Formula  Space group  Case  experiment  Method  Volume [Å³ per atom]
SnGe<sub>9</sub>  Imm2, no. 44  -  -  PET-OMat-S (machine-learned potential)  25.1
Zr<sub>5</sub>Al<sub>2</sub>C<sub>3</sub>  R-3m, no. 166  biaxial ε<sub>∥</sub> = +0.5%, (0001) plane  -  PET-MAD-S 1.6 (machine-learned potential)  16.7
cubic BaCl<sub>2</sub>  Fm-3m, no. 225  -  volume = 32.95 Å³/atom (diffraction)  GGA-PBEsol  31.4
CaPb<sub>2</sub>  P6<sub>3</sub>/mmc, no. 194  biaxial ε<sub>∥</sub> = -3%, (0001) plane  -  GGA-PBEsol  30.3
Co<sub>3</sub>Cu  P-3m1, no. 164  -  -  MEAM (force field)  11.3
Ga2PSb  R3m  at 8 GPa  -  PET-MAD-S 1.6 (machine-learned potential)  22.0
SnWO<sub>5</sub>  Pmn2<sub>1</sub>, no. 31  -  -  MACE-MPA-0 (machine-learned potential)  14.5
Pb<sub>2</sub>ZrTiO<sub>6</sub>  Pmm2, no. 25  biaxial ε<sub>∥</sub> = +0.5%, (001) plane  -  r²SCAN  13.8
Ni<sub>2</sub>SiO<sub>4</sub> spinel  -  ferromagnetic (001) planes stacked antiferromagnetically  Ni2SiO4 (Fd-3m): volume = 9.30 Å³/atom (296 K, diffraction)  GGA-PBE  9.6
SnSiGe<sub>2</sub>  P3m1, no. 156  -  -  GFN1-xTB (tight binding)  25.4
W<sub>3</sub>MoSi<sub>8</sub>  C2/m, no. 12  -2.25% axial strain in the [100] direction  -  PET-MAD-S 1.6 (machine-learned potential)  13.1
Ag<sub>2</sub>Ca<sub>2</sub>SbAs  Pmm2, no. 25  -  -  revTPSS  24.2